First-principles data

At the MACE-MPA-0 (machine-learned potential) level, the magnesium cobalt germanide MgCo6Ge6 (P6/mmm) shows a V/N of 13.2 A^3/atom. Experimentally, it has a volume of 13.27 Å³/atom (diffraction).

At the LDA level, the copper tin oxide CuSnO2 (P4mm) shows a V/N of 14.6 A^3/atom.

According to PW91, hcp Sc (P63/mmc) has a V/N of 24.4 A^3/atom. Experiment gives Sc (P63/mmc) a volume of 24.97 Å³/atom (diffraction).

According to GGA-PBEsol, the gallium aluminum oxide GaAlO3 (R3m) has a V/N of 9.6 A^3/atom.

According to PET-OMat-S (machine-learned potential), the titanium iron sulfide Ti4FeS8 (F-43m) has a V/N of 19.1 A^3/atom. As measured, Ti4FeS8 (C2/m) has a volume of 17.82 Å³/atom (diffraction).

At the PET-OMat-S (machine-learned potential) level, the palladium silicide Pd2Si (P63/mmc) (pressure: 1.5 GPa) shows a V/N of 14.3 A^3/atom. In experiments on Pd2Si (P-62m) at ambient pressure, the volume is 13.94 Å³/atom (diffraction).

At the PET-OMat-S (machine-learned potential) level, ZrTaTi2Si4 (Pmm2) (at 3 GPa) shows a V/N of 15.7 A^3/atom.

According to GGA-PBE, SrPbSn2O6 (I-42m) has a V/N of 13.9 A^3/atom.

At the LDA level, 24R-CSi (R3m) shows a V/N of 10.2 A^3/atom. In experiments on CSi (R3m), the volume is 10.37 Å³/atom (24-layer polytype, diffraction).

According to PET-OMat-S+D3(BJ) (machine-learned potential), HfZrSnSe6 (P3m1) (+2% biaxial strain in the (0001) plane) has a V/N of 25.6 A^3/atom.

According to GGA-PBEsol, BaAl2TiO6 (R32) has a V/N of 10.8 A^3/atom.

According to r²SCAN, the lithium silver fluoride LiAgF4 (P21/c) has a V/N of 12.9 A^3/atom.